DFT results

Calculations on Sb(SO4)F in P-1 with r²SCAN+rVV10 yield a calculated band gap of 4.57 eV.

Calculations on sulvanite-type copper vanadium telluride in P-43m with HSE yield a calculated band gap of 1.15 eV.

With HSE, we obtain for FeOCl-type titanium nitride iodide a calculated band gap of 0.54 eV.

With HSE, we obtain for K2PdC2 in P-3m1 a calculated band gap of 2.29 eV. In the lab, it shows an optical gap of 2.55 eV (at the absorption edge's inflection point, at an unstated temperature, by diffuse reflectance, on a powder).

With r²SCAN, we obtain for tungsten oxytribromide (WOBr3) in C2/m a calculated band gap of 0.73 eV.

Calculations on hexagonal barium zirconium selenide with HSE yield a calculated band gap of 0.00 eV.

Calculations on YHS in P-6m2 with HSE yield a calculated band gap of 2.47 eV.

Calculations on TaNbO2Cl4 in Cm with HSE yield a calculated band gap of 1.74 eV.

With r²SCAN, we obtain for LiSrAuSnP in P3m1 a calculated band gap of 0.00 eV.

With HSE, we obtain for KAgCdAs4 in I-4m2 a calculated band gap of 0.00 eV.

With HSE, we obtain for NaTlCr2O8 in I-4 a calculated band gap of 1.63 eV.

Calculations on SrPbO2 in P21/m with HSE yield a calculated band gap of 3.16 eV.